Simulation summary

Calculations on Ni (Fm-3m) (+1.5% uniaxial strain along [111], other dimensions held) with MACE-MPA-0 (machine-learned potential) yield an energy difference ΔE with respect to the unstrained lattice of 2.923 meV atom⁻¹ and a stress along the uniaxial loading direction (positive for tension) of 5.610 GPa.
With BLYP, we obtain for the zirconium titanium selenide Zr4TiSe5 (C2/m) a density of states within about 0.2 eV of the Fermi energy of 0.554 states/eV per atom.
Calculations on the aluminum lead niobium oxide AlPb2NbO6 (Amm2) with DFT-r2SCAN yield an E_f of -2.40 eV per atom.
With DFT (LDA), we obtain for NbMoSe4 (P-3m1) (-2% uniaxial strain along [11-20]) a density of states within about 0.4 eV of the Fermi energy of 0.406 states/eV per atom.
With SevenNet-l3i5 (machine-learned potential), we obtain for MnRhGa (Pnma) (remark: not the ground state; without LO-TO splitting) a highest phonon wavenumber at q = 0 (without LO–TO splitting) of 259 cm^-1.
Calculations on the tin titanium oxide SnTiO3 (Amm2) with DFT-PBEsol yield a volume per atom of 12.4 Å³/atom.
With DFT-HSE06, we obtain for RuCoAg2Al6 (P3m1) (-1.2% biaxial strain in the (10-10) plane) a density of states within about 0.2 eV of the Fermi energy of 0.274 states/eV per atom, an energy difference ΔE with respect to the unstrained lattice of 3.633 meV atom⁻¹ and a mean in-plane normal stress in the tension-positive convention of -3.061 GPa.
Calculations on the Ni-Ag-In-Bi compound Ni2Ag2In5Bi (P3m1) (+3% isotropic strain within the (0001) plane) with DFT-PBEsol yield a calculated VBM–CBM gap of 0.00 eV.
Calculations on GaAl4N5 (I-4) (+3% uniaxial strain along [110]) with PBEsol+D3(BJ) yield an energy difference ΔE with respect to the unstrained lattice of 7.162 meV atom⁻¹ and a stress along the uniaxial loading direction (positive for tension) of 7.323 GPa.
With DFT (LDA), we obtain for the Mn-Co-Pt-Ni compound Mn2CoPtNi2 (P4mm) an elastic stiffness coefficient c44 of 127.3 GPa, a highest spin moment of any atom of 2.739 μ_B, an E_MAE (easy axis > 0) of -0.137 meV atom⁻¹, a magnetocrystalline anisotropy energy density (positive for an easy axis) of -1.934 MJ/m³ and an orbital magnetic moment of the most magnetic element of 0.008 μ_B.
With DFT-PBEsol, we obtain for strontium lanthanum gallate (I4mm) (in the SrLaAlO4 lattice) a lowest optical phonon frequency at Γ (imaginary shown as negative) of 114.7 cm^-1, a ⟨ε∞⟩ of 4.590, a polarization-averaged long-wavelength refractive index of 2.143 and a Δn (ne − no) of 0.046. When unstrained SrLaGaO4 (tetragonal, I4/mmm) is measured, the electronic permittivity is 4.02 (along c, infrared reflectance). When unstrained SrLaGaO4 (alloy, I4/mmm) is measured, the refractive index is 2.053 (along c, ellipsometry at 488 nm).
Calculations on 2H-BaNiO3 (P63/mmc) (+2% biaxial strain in the (11-20) plane) with DFT-r2SCAN yield a mh* (harmonic average over directions) of 2.033 m_e, an energy difference ΔE with respect to the unstrained lattice of 6.665 meV atom⁻¹ and a mean in-plane normal stress in the tension-positive convention of 4.213 GPa.
Calculations on AlAs5B2Ga2 (Cm) with DFT-r2SCAN yield a unit-cell parameter a of 19.75 Å, a cell length b of 3.740 Å, a c-axis length of 5.299 Å, a crystal density of 4.952 g/cm^3, a mean nearest-neighbour distance of 2.217 Å and a lattice angle β of the conventional cell of 105.5 deg.
Calculations on the chromium nickel telluride CrNi3Te4 (R3m) (spin-parallel state) with DFT (LDA) yield a magnetization M of 0.15 Bohr magnetons per atom.
With DFT-r2SCAN, we obtain for P2Pd8Sb (C2/m) (+1.5% isotropic strain within the (100) plane) a volume per atom of 15.6 Å³/atom.
Calculations on the tin platinum sulfide SnPt3S8 (P-3m1) with rev-vdW-DF2 yield an E_f of -0.49 eV per atom.
Calculations on Co2AuCu2In (P3m1) (at 8 GPa) with r2SCAN-L yield a magnetization M of 0.36 Bohr magnetons per atom.
Calculations on the Li-Ag-Al compound LiAg6Al (P4/mmm) with DFT-r2SCAN yield an E_f of -0.09 eV per atom.
Calculations on the Mn-Cu compound MnCu2 (P21/m) with SevenNet-l3i5 (machine-learned potential) (remark: doubtful: it relaxed to a cell whose proportions differ from the given one's by over 8%) yield a volume per atom of 12.6 Å³/atom.
Calculations on the Er-Li-Au compound ErLi2Au3 (P4/mmm) with SevenNet-l3i5 (machine-learned potential) (remark: not the ground state) yield a volume per atom of 18.6 Å³/atom.
Calculations on Al2CoO8S (Cmmm) with DFT (LDA) yield a calculated VBM–CBM gap of 0.00 eV.
With DFT-HSE06, we obtain for the Cs-Cd-Bi compound CsCd4Bi3 (P4/mmm) a calculated VBM–CBM gap of 0.00 eV.
Calculations on ClFLi (I4/mmm) with DFT-PBEsol yield an E_f of -1.81 eV per atom.
Calculations on the gallium aluminum arsenide Ga3Al2As5 (I-4m2) (uniaxial strain ε = +3% along [100]) with DFT-r2SCAN yield a c-axis length of 27.92 Å, a crystal density of 4.572 g/cm^3, a mean nearest-neighbour distance of 2.457 Å, a minimum first-shell distance around Al of 2.454 Å, a maximum distance from Al to its first-shell neighbors of 2.482 Å and an average lateral strain of -0.691 %.